Simulation summary

1. Zr2GaSb3 in P-4m2: SevenNet-0 (machine-learned potential) mean atomic volume 23 Å³ per atom
2. AgPb2Br5 in C2/c, at 0.5 GPa: r2SCAN meta-GGA mean atomic volume 29 Å³ per atom; vs lab value: AgPb2Br5 (C2/c) at ambient pressure: volume = 29.22 Å³/atom (diffraction)
3. wurtzite ZnO: r2SCAN meta-GGA mean atomic volume 12 Å³ per atom; vs lab value: volume = 11.90 Å³/atom (298 K, diffraction)
4. NaMoIn2F6 in Fm-3m: HISS mean atomic volume 16 Å³ per atom
5. Pb2Sn4TeSe5 in C2: DFT (PBEsol) (remark: doubtful: it relaxed to a cell whose proportions differ from the given one's by over 8%) mean atomic volume 28 Å³ per atom
6. MoRh in P4/mmm: optPBE-vdW mean atomic volume 15 Å³ per atom
7. NiZnAl in Pmmm: r2SCAN meta-GGA mean atomic volume 15 Å³ per atom
8. AgHg2InS4 in I-42m, +2% uniaxial strain along [001]: r²SCANh mean atomic volume 25 Å³ per atom
9. Rh2O3(II)-type In2O3, +1.5% uniaxial strain along [010]: CHGNet 0.3.0 (machine-learned potential) mean atomic volume 13 Å³ per atom; vs lab value: unstrained In2O3 (R-3c): volume = 12.61 Å³/atom (diffraction)
10. Co4N in Pm-3m: MACE-MPA-0 (machine-learned potential) mean atomic volume 10 Å³ per atom
11. Zn2La2CuAgP4 in Cm: r2SCAN meta-GGA mean atomic volume 20 Å³ per atom
12. HfSnSe4 in C2/m: r²SCAN+D3(BJ) mean atomic volume 26 Å³ per atom